Simulation summary

Compound & Symmetry & Functional & ΔHf [eV/atom] & experimental value \\
\hline
BaMoO3 & Cm, #8 & r2SCAN+U & -2.54 & BaMoO3 (cubic perovskite, Pm-3m): formation enthalpy = -1228 kJ/mol (powder, 298.15 K, oxygen bomb calorimetry) \\
Rb3MgGe2Br9 & P-3m1, #164 & r2SCAN+rVV10 & -1.37 & - \\
Fr2TlCl3 & R-3c, #167 & r2SCAN+rVV10 & -1.83 & - \\
YMnGa & Pnma, #62 & DFT (r2SCAN) & -0.51 & - \\